With r²SCAN, we obtain for ZrRhGe [Pnma, No. 62] a plasma energy of 3.1 eV, a root mean square Fermi speed of 0.32 ×10⁶ m/s, a coupling weighted logarithmic mean phonon energy of 16 meV, a coupling weighted root mean square phonon energy of 18 meV, a lambda times mean square phonon energy of 190 meV² and a phonon energy below which half of lambda lies of 16 meV.

With PBEsol with spin–orbit coupling, we obtain for BaIr$_2$GaAs [I4mm, No. 107] a plasma energy of 3.0 eV, a root mean square Fermi speed of 0.54 ×10⁶ m/s, a coupling weighted logarithmic mean phonon energy of 12 meV, a coupling weighted root mean square phonon energy of 15 meV, a lambda times mean square phonon energy of 48 meV² and a phonon energy below which half of lambda lies of 11 meV.

Calculations on Fe$_8$Co [I4/mmm, No. 139] with GGA-PBEsol yield a plasma energy (carriers by spin, majority) of 5.0 eV, a states at Fermi level (carriers by spin, majority) of 0.61 per eV per atom, an electron phonon coupling lambda (carriers by spin, majority) of 0.24, a transport electron phonon coupling (carriers by spin, majority) of 0.26, a plasma energy (carriers by spin, minority) of 3.4 eV and a states at Fermi level (carriers by spin, minority) of 0.28 per eV per atom.

Calculations on YRu$_2$Ge$_2$ [I4/mmm, No. 139] with r²SCAN yield a plasma energy of 4.3 eV, a root mean square Fermi speed of 0.56 ×10⁶ m/s, a states of both spins at Fermi level of 0.40 per eV per atom, an electron phonon coupling lambda of 0.30, a transport electron phonon coupling of 0.32 and a phonon energy below which half of the transport coupling lies of 14 meV.

With GGA-PBEsol, we obtain for Fe$_5$B$_2$P [I4/mcm, No. 140] a plasma energy (carriers by spin, majority) of 2.0 eV, a states at Fermi level (carriers by spin, majority) of 0.25 per eV per atom, an electron phonon coupling lambda (carriers by spin, majority) of 0.33, a transport electron phonon coupling (carriers by spin, majority) of 0.34, a plasma energy (carriers by spin, minority) of 2.4 eV and a states at Fermi level (carriers by spin, minority) of 0.60 per eV per atom.

With r²SCAN, we obtain for A15 Mo3Ga [Pm-3n] a plasma energy of 4.3 eV, a root mean square Fermi speed of 0.49 ×10⁶ m/s, a states of both spins at Fermi level of 0.45 per eV per atom, an electron phonon coupling lambda of 0.42, a transport electron phonon coupling of 0.43 and a phonon energy below which half of the transport coupling lies of 23 meV.

With r²SCAN, we obtain for Ru$_3$Al$_2$B$_2$ [Cmmm, No. 65] a plasma energy of 4.0 eV, a root mean square Fermi speed of 0.44 ×10⁶ m/s, a states of both spins at Fermi level of 0.36 per eV per atom, an electron phonon coupling lambda of 0.98, a transport electron phonon coupling of 0.90 and a phonon energy below which half of the transport coupling lies of 14 meV.

Calculations on CaNiGa$_2$ [Cmcm, No. 63] with r²SCAN yield a plasma energy of 5.0 eV, a root mean square Fermi speed of 0.63 ×10⁶ m/s, a states of both spins at Fermi level of 0.44 per eV per atom, an electron phonon coupling lambda of 0.39, a transport electron phonon coupling of 0.39 and a phonon energy below which half of the transport coupling lies of 15 meV.

With GGA-PBEsol, we obtain for Zr2S [Pnnm] a plasma energy (a) of 1.5 eV, a plasma energy (b) of 1.7 eV and a plasma energy (c) of 2.4 eV.

With r²SCAN, we obtain for Ta$_4$CuGe [I422, No. 97] a plasma energy (a) of 2.8 eV and a plasma energy (c) of 4.7 eV.

With r²SCAN, we obtain for BaZn$_5$ [Cmcm, No. 63] a plasma energy of 3.9 eV, a root mean square Fermi speed of 0.57 ×10⁶ m/s, a states of both spins at Fermi level of 0.36 per eV per atom, an electron phonon coupling lambda of 0.45, a transport electron phonon coupling of 0.44 and a phonon energy below which half of the transport coupling lies of 12 meV.

Calculations on LiCaPb [P$\bar{6}$m2, No. 187] with PBEsol with spin–orbit coupling yield a plasma energy (a) of 2.2 eV and a plasma energy (c) of 1.9 eV.

With r²SCAN, we obtain for Nb$_3$Al$_3$C [Fd$\bar{3}$m, No. 227] a plasma energy of 2.7 eV, a root mean square Fermi speed of 0.31 ×10⁶ m/s, a coupling weighted logarithmic mean phonon energy of 22 meV, a coupling weighted root mean square phonon energy of 27 meV, a lambda times mean square phonon energy of 390 meV² and a phonon energy below which half of lambda lies of 20 meV.

Calculations on Hf$_4$Al$_3$ [P6/mmm, No. 191] with r²SCAN yield a plasma energy of 3.5 eV, a root mean square Fermi speed of 0.52 ×10⁶ m/s, a states of both spins at Fermi level of 0.33 per eV per atom, an electron phonon coupling lambda of 0.20, a transport electron phonon coupling of 0.23 and a phonon energy below which half of the transport coupling lies of 15 meV.

Calculations on Ir$_2$Si [Pnma, No. 62] with PBEsol with spin–orbit coupling yield a plasma energy of 2.7 eV, a root mean square Fermi speed of 0.28 ×10⁶ m/s, a states of both spins at Fermi level of 0.48 per eV per atom, an electron phonon coupling lambda of 0.43, a transport electron phonon coupling of 0.42 and a phonon energy below which half of the transport coupling lies of 14 meV.

With PBEsol with spin–orbit coupling, we obtain for RhTe [P63/mmc] a plasma energy of 5.5 eV, a root mean square Fermi speed of 0.62 ×10⁶ m/s, a coupling weighted logarithmic mean phonon energy of 11 meV, a coupling weighted root mean square phonon energy of 13 meV, a lambda times mean square phonon energy of 120 meV² and a phonon energy below which half of lambda lies of 11 meV.

Calculations on La2Pd2In [P4/mbm] with r²SCAN yield a plasma energy of 3.5 eV, a root mean square Fermi speed of 0.40 ×10⁶ m/s, a states of both spins at Fermi level of 0.71 per eV per atom, an electron phonon coupling lambda of 0.59, a transport electron phonon coupling of 0.62 and a phonon energy below which half of the transport coupling lies of 8.9 meV.

Calculations on Ca$_3$Al$_2$Si$_2$ [Immm, No. 71] with r²SCAN yield a plasma energy of 2.6 eV, a root mean square Fermi speed of 0.52 ×10⁶ m/s, a states of both spins at Fermi level of 0.24 per eV per atom, an electron phonon coupling lambda of 0.25, a transport electron phonon coupling of 0.26 and a phonon energy below which half of the transport coupling lies of 21 meV.

With r²SCAN, we obtain for fluorite-type PtAl2 [Fm-3m] a plasma energy of 8.2 eV, a root mean square Fermi speed of 1.08 ×10⁶ m/s, a states of both spins at Fermi level of 0.38 per eV per atom, an electron phonon coupling lambda of 0.43, a transport electron phonon coupling of 0.41 and a phonon energy below which half of the transport coupling lies of 15 meV.

Calculations on ordered ZrTa$_{0.5}$Nb$_{0.5}$Ge [Immm, No. 71] with r²SCAN yield a plasma energy of 4.3 eV, a root mean square Fermi speed of 0.56 ×10⁶ m/s, a coupling weighted logarithmic mean phonon energy of 17 meV, a coupling weighted root mean square phonon energy of 20 meV, a lambda times mean square phonon energy of 130 meV² and a phonon energy below which half of lambda lies of 18 meV.

With GGA-PBEsol, we obtain for GdOs2B2 [Fddd] a plasma energy (carriers by spin, majority) of 1.9 eV, a states at Fermi level (carriers by spin, majority) of 0.17 per eV per atom, an electron phonon coupling lambda (carriers by spin, majority) of 0.66, a transport electron phonon coupling (carriers by spin, majority) of 0.64, a plasma energy (carriers by spin, minority) of 2.1 eV and a states at Fermi level (carriers by spin, minority) of 0.13 per eV per atom.

With r²SCAN, we obtain for LaPdSb2 [P4/nmm] a plasma energy of 3.7 eV, a root mean square Fermi speed of 0.43 ×10⁶ m/s, a states of both spins at Fermi level of 0.74 per eV per atom, an electron phonon coupling lambda of 1.58, a transport electron phonon coupling of 1.35 and a phonon energy below which half of the transport coupling lies of 5.4 meV.

Calculations on La$_2$Rh$_4$GaGe$_3$ [P$\bar{4}$m2, No. 115] with r²SCAN yield a plasma energy (a) of 4.3 eV and a plasma energy (c) of 2.1 eV.

Calculations on Mo$_2$GaC MAX phase with r²SCAN yield a plasma energy of 5.2 eV, a root mean square Fermi speed of 0.50 ×10⁶ m/s, a coupling weighted logarithmic mean phonon energy of 20 meV, a coupling weighted root mean square phonon energy of 31 meV, a lambda times mean square phonon energy of 830 meV² and a phonon energy below which half of lambda lies of 19 meV.

Calculations on Fe4ErB [P6/mmm] with GGA-PBEsol yield a plasma energy (carriers by spin, majority) of 2.8 eV, a states at Fermi level (carriers by spin, majority) of 0.31 per eV per atom, an electron phonon coupling lambda (carriers by spin, majority) of 0.23, a transport electron phonon coupling (carriers by spin, majority) of 0.25, a plasma energy (carriers by spin, minority) of 1.9 eV and a states at Fermi level (carriers by spin, minority) of 0.49 per eV per atom.

With r²SCAN, we obtain for BaNi$_2$Ga [R$\bar{3}$m, No. 166] a plasma energy of 3.7 eV, a root mean square Fermi speed of 0.51 ×10⁶ m/s, a states of both spins at Fermi level of 0.42 per eV per atom, an electron phonon coupling lambda of 0.26, a transport electron phonon coupling of 0.28 and a phonon energy below which half of the transport coupling lies of 13 meV.

Calculations on Cu$_6$Zn [R$\bar{3}$, No. 148] with r²SCAN yield a plasma energy of 9.2 eV, a root mean square Fermi speed of 1.17 ×10⁶ m/s, a states of both spins at Fermi level of 0.28 per eV per atom, an electron phonon coupling lambda of 0.16, a transport electron phonon coupling of 0.18 and a phonon energy below which half of the transport coupling lies of 17 meV.

With r²SCAN, we obtain for BaCuIn$_2$Sn [I4mm, No. 107] a plasma energy of 4.5 eV, a root mean square Fermi speed of 0.75 ×10⁶ m/s, a states of both spins at Fermi level of 0.36 per eV per atom, an electron phonon coupling lambda of 0.39, a transport electron phonon coupling of 0.38 and a phonon energy below which half of the transport coupling lies of 10 meV.

With r²SCAN, we obtain for Heusler DyPd2Sn a plasma energy of 4.5 eV, a root mean square Fermi speed of 0.57 ×10⁶ m/s, a states of both spins at Fermi level of 0.46 per eV per atom, an electron phonon coupling lambda of 1.54, a transport electron phonon coupling of 1.69 and a phonon energy below which half of the transport coupling lies of 3.7 meV.

With r²SCAN, we obtain for silver subfluoride (Ag$_2$F) [P$\bar{3}$m1, No. 164] a plasma energy of 4.8 eV, a root mean square Fermi speed of 1.08 ×10⁶ m/s, a states of both spins at Fermi level of 0.11 per eV per atom, an electron phonon coupling lambda of 0.30, a transport electron phonon coupling of 0.30 and a phonon energy below which half of the transport coupling lies of 11 meV.

Calculations on AlTi$_4$N$_3$ MAX phase with r²SCAN yield a plasma energy of 1.7 eV, a root mean square Fermi speed of 0.30 ×10⁶ m/s, a coupling weighted logarithmic mean phonon energy of 36 meV, a coupling weighted root mean square phonon energy of 44 meV, a lambda times mean square phonon energy of 240 meV² and a phonon energy below which half of lambda lies of 33 meV.

Calculations on W [Pm-3n] with r²SCAN yield a plasma energy of 4.4 eV, a root mean square Fermi speed of 0.67 ×10⁶ m/s, a coupling weighted logarithmic mean phonon energy of 18 meV, a coupling weighted root mean square phonon energy of 20 meV, a lambda times mean square phonon energy of 87 meV² and a phonon energy below which half of lambda lies of 18 meV. Experiment gives W (Im-3m) a plasma energy of 7 eV (infrared surface-wave interferometry).